Task: estimate the r²SCAN result for monoclinic rubidium scandium indium oxide (Rb₂ScInO₄) [Pm, monoclinic].
Answer: volume 15.2 Å³/atom

Q: What does r²SCAN give for rhombohedral tantalum niobium mercury carbide (Ta₄Nb₂Hg₂C₃) [R3̄m, rhombohedral]?
A: The volume is 15.2 Å³/atom.

Task: estimate the r²SCAN result for the (0001) surface of CuZnS2 [P3m1].
Answer: surface energy 0.22 J/m2

Q: What does r²SCAN give for hexagonal lead zirconium tungsten sulfide (PbZrW₂S₆) [P6₃/m, hexagonal]?
A: The volume is 21.8 Å³/atom.

Q: What does r2SCAN give for sodium-doped SnSe with a dopant concentration of 10^19.6 cm⁻³, grown at 550 °C with anion share 1 and a hydrogen partial pressure of 10^0 bar?
A: The log10 of the holes per cm³ is 20.16, the log10 of the compensating charge per cm³ is 14.66 and the supersaturation is -0.235 eV.

Task: estimate the r²SCAN result for orthorhombic calcium lanthanum vanadium oxide (Ca₂LaVO₆) [Cmc2₁, orthorhombic].
Answer: density 4.14 g/cm³, energy above competing phases -21 meV/atom and cohesive energy 6.26 eV/atom

Task: estimate the r²SCAN result for trigonal rubidium sodium tungsten oxide (Rb₃NaW₂O₈) [P3̄m1, trigonal].
Answer: density 4.98 g/cm³, energy above competing phases 1 meV/atom and cohesive energy 5.36 eV/atom

Q: What does HSE give for α-tantalum oxyphosphate?
A: The calculated band gap is 5.57 eV.

Q: What does r²SCAN give for ScTiN2 [Fd-3m]?
A: The volume is 10.3 Å³/atom.

In experiments on Sm2Ti2O7 (Fd-3m), the bulk modulus is 185.4 GPa (pyrochlore, single crystal, single-crystal high-pressure XRD).
Task: estimate the r²SCAN result for pyrochlore samarium dititanate.
Answer: bulk modulus 202 GPa

Q: What does r²SCAN give for the (0001) surface of LaAl2Ge2 [P-3m1]?
A: The work function is 4.26 eV.

Task: estimate the r2SCAN+rVV10 result for rhombohedral AuTh₂N₂H [R3m, rhombohedral].
Answer: density 10.02 g/cm³ and cohesive energy 6.07 eV/atom